DFT results

Task: estimate the HSE06@PBE result for a sheet of Bi2Ga2As3Br3.
Answer: calculated band gap 1.31 eV

Q: What does GGA-PBE give for hexagonal BNbRu (P-62m)?
A: The E_f is -0.53 eV/atom.

Q: What does PBE+D3 give for wurtzite indium mononitride (ε_biax = +1% in the (0001) plane)?
A: The strain-induced change in total energy is 2.079 meV/atom and the mean biaxial stress (tension positive) is 2.094 GPa.

Q: What does GGA-PBEsol give for tetragonal elemental tin (P4/nmm) (uniaxial ε_[001] = +2%, ε⊥ = 0)?
A: The average nearest-neighbor distance ⟨dNN⟩ is 3.119 Å, the d_min(Sn–first shell) is 3.119 Å and the largest Sn–ligand distance in the first coordination shell is 3.166 Å.

Task: estimate the GGA-PBEsol result for monoclinic Au3Cu5Sn8 (Pm) (ε_[001] = +1%, uniaxial).
Answer: near-Fermi-level density of states (DOS, window half-width ≈ 0.4 eV) 0.326 states/eV per atom, strain-induced change in total energy 0.915 meV/atom and longitudinal stress in uniaxial tension (+) or compression (−) 1.391 GPa

Task: estimate the r²SCAN result for HfPtSi (Pnma).
Answer: E_f -1.16 eV/atom

Q: What does r²SCAN give for rock-salt potassium bromide?
A: The ν_VRH is 0.271, the longitudinal sound velocity vl (polycrystalline) is 3.183 km/s, the polycrystalline shear wave velocity is 1.784 km/s and the elastic Debye temperature θD is 178.9 K.
Measurements on KBr (Fm-3m) find a Poisson's ratio of 0.283 (298.15 K), a longitudinal speed of sound of 3.08 km/s (at 298 K), a transverse speed of sound of 1.695 km/s (isotropic speed) and a Debye temperature of 180 K (calorimetric, Debye fit near T = 0.3 theta).

Q: What does DFT-LDA give for monoclinic Pt3Se4Te2 (C2/m) (at 1 GPa) (remark: doubtful)?
A: The near-Fermi-level density of states (DOS, window half-width ≈ 0.2 eV) is 0.307 states/eV per atom.